In experiments on NpIn3 (Pm-3m), the ordered moment is 1.5 μB (for Np, 4 K, Mössbauer spectroscopy). hybrid DFT (HSE06) gives NpIn$_{3}$ (Pm$\bar{3}$m) a largest spin moment on one atom of 3.661 μB. PET-OMat-S (machine-learned potential) predicts that Ta$_{2}$Pt (I4/mmm) has a lowest optical phonon at the zone centre (negative if imaginary) of 87.94 cm⁻¹.